Computed values

DFT-PBEsol run on Ga3N2As in P3m1, no. 156 finished: ρ = 5.897 g/cm3, mean distance to the closest neighbouring atom = 2.030 Å, a = 3.420 Å, c = 17.36 Å, ⟨d⟩ from the As site to its 4 NNs = 2.356 Å
DFT-PBE run on FeCo2CSn in P4/mmm, no. 123 finished: ρ = 8.848 g/cm3, mean distance to the closest neighbouring atom = 2.082 Å, a = 3.839 Å, c = 3.876 Å, ⟨d⟩ from the Co site to its 2 NNs = 1.920 Å
DFT-PBE run on fcc Pd finished: ρ = 11.57 g/cm3, mean distance to the closest neighbouring atom = 2.785 Å, a = 3.939 Å, closest interatomic contact involving palladium = 2.785 Å; vs experiment: density 12 g/cm³ (near STP), a = 3.89 Å (synthetic)
DFT-PBE run on cubic Ti3Sb, ε_[110] = -1%, uniaxial finished: ρ = 6.202 g/cm3, mean distance to the closest neighbouring atom = 2.685 Å, minimum first-shell coordination distance d_min of Ti = 2.608 Å, d_max from Ti to its first coordination shell = 3.230 Å, strain averaged over the two transverse directions = 0.443 %
DFT-PBEsol run on Pb2ZnS2Se in P3m1 finished: ρ = 7.483 g/cm3, mean distance to the closest neighbouring atom = 2.776 Å, a = 4.003 Å, c = 9.962 Å, ⟨d⟩ from the Zn site to its 6 NNs = 2.661 Å
DFT (LDA) run on LaNiSi in I4_1md, no. 109 finished: ρ = 6.478 g/cm3, mean distance to the closest neighbouring atom = 2.546 Å, a = 4.116 Å, c = 13.66 Å, ⟨d⟩ from the Ni site to its 3 NNs = 2.327 Å; vs experiment: a = 4.178, c = 14.066 Å (powder XRD)
DFT-PBEsol run on PdGe in I-4m2, no. 119 finished: ρ = 8.956 g/cm3, mean distance to the closest neighbouring atom = 2.549 Å, a = 4.908 Å, c = 2.757 Å, ⟨d⟩ from the Pd site to its 6 NNs = 2.618 Å
DFT-PBEsol run on CuS in P4_2/mmc, no. 131 finished: ρ = 4.544 g/cm3, mean distance to the closest neighbouring atom = 2.268 Å, a = 3.433 Å, c = 5.930 Å, ⟨d⟩ from the S site to its 4 NNs = 2.268 Å; vs experiment: CuS (covellite, P63/mmc): density 4.671 g/cm³ (synthetic)
DFT (LDA) run on BaSrHf2O6 in R3m, no. 160 finished: ρ = 8.185 g/cm3, a = 5.792 Å, c = 14.20 Å, ⟨d⟩ from the Hf site to its 6 NNs = 2.049 Å
DFT-PBE run on monoclinic Nb6C5 in C2/m, no. 12 finished: ρ = 7.650 g/cm3, mean distance to the closest neighbouring atom = 2.145 Å, a = 5.486 Å, cell parameter along the b axis = 9.481 Å, c = 5.472 Å, angle between the a and c axes of the conventional cell = 109.6 degrees; vs experiment: a = 5.447, b = 9.435, c = 5.447 Å (diffraction, on the paper's own axes)
DFT-PBEsol run on OsSe2 in Pnnm finished: ρ = 10.55 g/cm3, mean distance to the closest neighbouring atom = 2.449 Å, a = 4.843 Å, cell parameter along the b axis = 5.957 Å, c = 3.800 Å, ⟨d⟩ from the Os site to its 6 NNs = 2.461 Å
DFT-PBE run on Ta3VO10 in Amm2, no. 38 finished: ρ = 5.315 g/cm3, mean distance to the closest neighbouring atom = 1.838 Å, a = 7.100 Å, cell parameter along the b axis = 7.080 Å, c = 9.368 Å, ⟨d⟩ from the V site to its 5 NNs = 1.831 Å
DFT-PBE run on Au2BC2 in I4/mmm, no. 139 finished: ρ = 9.782 g/cm3, mean distance to the closest neighbouring atom = 1.775 Å, a = 3.123 Å, c = 14.92 Å, ⟨d⟩ from the Au site to its 5 NNs = 2.359 Å
DFT-PBEsol run on BiTaO4 in Pmn2_1, no. 31 finished: ρ = 9.005 g/cm3, mean distance to the closest neighbouring atom = 2.047 Å, a = 3.212 Å, cell parameter along the b axis = 11.42 Å, c = 4.565 Å, ⟨d⟩ from the Bi site to its 5 NNs = 2.319 Å; vs experiment: BiTaO4 (phase not stated): density 9.149 g/cm³ (from XRD lattice parameters)
DFT-r2SCAN run on α-ZrSi in Pnma, no. 62 finished: ρ = 5.609 g/cm3, mean distance to the closest neighbouring atom = 2.601 Å, a = 7.008 Å, cell parameter along the b axis = 3.794 Å, c = 5.314 Å, ⟨d⟩ from the Zr site to its 7 NNs = 2.789 Å; vs experiment: density 5.65 g/cm³ (FeB type, x-ray), a = 6.993, b = 3.784, c = 5.3 Å (powder, Debye-Scherrer XRD, on the paper's own axes)
DFT-PBEsol run on ordered Hf0.25Ti0.75N in P-6m2, no. 187 finished: ρ = 7.974 g/cm3, mean distance to the closest neighbouring atom = 2.135 Å, a = 2.972 Å, c = 10.30 Å, ⟨d⟩ from the Ti site to its 6 NNs = 2.128 Å
DFT-PBEsol run on cubic BaTiO3, 4 GPa, relaxed from I4/mcm finished: ρ = 6.322 g/cm3, mean distance to the closest neighbouring atom = 2.134 Å, closest interatomic contact involving titanium = 1.971 Å; vs experiment: BaTiO3 (cubic, Pm-3m) at ambient pressure: density 6.02 g/cm³
DFT-PBEsol run on In3As2Sb in I-4m2, no. 119 finished: ρ = 5.623 g/cm3, mean distance to the closest neighbouring atom = 2.681 Å, a = 4.418 Å, c = 18.64 Å, ⟨d⟩ from the In site to its 4 NNs = 2.702 Å
DFT (LDA) run on Ni in Fm-3m finished: ρ = 9.705 g/cm3, mean distance to the closest neighbouring atom = 2.422 Å, a = 3.425 Å, ⟨d⟩ from the Ni site to its 12 NNs = 2.422 Å; vs experiment: density 8.9 g/cm³ (fibre), a = 3.52 Å (fcc, 298 K)
DFT-PBEsol run on KBaZrNbO6 in F-43m, no. 216, -0.8% (001) biaxial strain finished: ρ = 5.605 g/cm3, mean distance to the closest neighbouring atom = 2.171 Å, minimum first-shell coordination distance d_min of Ba = 2.870 Å, d_max from Ba to its first coordination shell = 2.887 Å, strain component in the direction normal to (001) = 0.383 %
DFT-PBEsol run on Pd3Ni4 in R3m, no. 160, ferromagnetic (11-20) planes stacked antiferromagnetically finished: ρ = 10.64 g/cm3, mean distance to the closest neighbouring atom = 2.509 Å
DFT-PBEsol run on Ru3Ir2NiCu2 in C222, no. 21 finished: ρ = 14.17 g/cm3, mean distance to the closest neighbouring atom = 2.597 Å, a = 5.203 Å, cell parameter along the b axis = 7.561 Å, c = 5.202 Å, ⟨d⟩ from the Ir site to its 12 NNs = 2.626 Å
DFT-PBE run on AlN in P-6m2, no. 187, P = 3 GPa finished: ρ = 3.828 g/cm3, mean distance to the closest neighbouring atom = 2.077 Å, closest interatomic contact involving aluminum = 2.077 Å; vs experiment: AlN (hexagonal, P63mc) at ambient pressure: density 3.26 g/cm³ (theoretical)
DFT (LDA) run on In2S3 in Imm2, no. 44 finished: ρ = 4.431 g/cm3, mean distance to the closest neighbouring atom = 2.422 Å, a = 3.886 Å, cell parameter along the b axis = 11.70 Å, c = 5.370 Å, closest interatomic contact involving indium = 2.382 Å; vs experiment: In2S3 (β, I41/amd): density 4.63 g/cm³ (300 K)